Simulation summary

1. Cd$_{4}$SSe$_{2}$Te (Pmm2), under uniaxial strain of +1% in the [010] direction: PBEsol unit-cell edge length a 4.344 Å, unit-cell parameter b 4.387 Å, c-axis length 12.09 Å, crystal density 5.529 g cm⁻³, mean NN distance 2.629 Å, shortest Se–neighbor distance in the first coordination shell 2.640 Å
2. SiSn (Iba2): PBEsol mean atomic volume 24.1 Å3/atom
3. titanium chromium nitride (Ti$_{2}$CrN$_{3}$) (C2/c): PW91 (remark: doubtful: it includes the strain energy of another functional's geometry) energy difference ΔE with respect to the C2/m ordered configuration -0.989 meV atom⁻¹
4. Janus SnSSe (P3m1): r²SCAN+D3(BJ) (remark: without LO-TO splitting) highest-frequency Γ mode without LO–TO splitting 319 cm-1
5. intermetallic AgCu$_{11}$Al$_{4}$ (P$\bar{4}$m2), at 6 GPa: PBE volume change -4.173 %
6. LaFe3Si2 (P6/mmm), spins ferromagnetic: PW91 net spin moment 0.57 Bohr magnetons per atom
7. NbAlCr₂Se₆ (R3), under biaxial strain of -0.75% in the (0001) plane: r²SCAN calculated energy band gap 0.00 eV
8. Cd$_{2}$AgCCl (P4/mmm): PBE electron band mass 0.17 m₀
9. LiEu2Sn7 (P-4m2): PBE+U net spin moment 0.00 Bohr magnetons per atom
10. intermetallic MnFe$_{2}$Ru$_{2}$Ni$_{7}$ (Pmmm): MACE-MPA-0 (machine-learned potential) lowest optical phonon frequency at Γ (imaginary shown as negative) 99.86 cm-1
11. Na$_{5}$PH$_{2}$ (P4/mmm): HSE06@PBE calculated E$_{g}$^dir 1.062 eV
12. intermetallic LaGa$_{2}$ (P6/mmm), same cell size and shape as YGa$_{2}$: PW91 Debye characteristic temperature from elastic data 358.5 K
13. zinc-blende ZnS (F-43m), -2.4% biaxial strain in the (001) plane: PBEsol (remark: without LO-TO splitting) highest-frequency Γ mode without LO–TO splitting 294 cm-1 [observed: unstrained ZnS (F-43m): highest zone-centre phonon 277.5 cm⁻¹ (16 K, Raman scattering)]
14. thorium phosphide (ThP$_{2}$) (P4/nmm), same cell size and shape as ThAs$_{2}$: BLYP density of electronic states g(E) within roughly 0.2 eV on either side of the Fermi level 0.409 states/eV per atom
15. Ge$_{5}$Si$_{11}$ (Pm), biaxial ε$_{∥}$ = +1%, (010) plane: PET-OMAD-S (machine-learned potential) mean atomic volume 21.1 Å3/atom
16. Ti5Ga4 (P63/mcm), +2% uniaxial strain along [0001]: LDA (VWN) density of electronic states g(E) within roughly 0.4 eV on either side of the Fermi level 1.114 states/eV per atom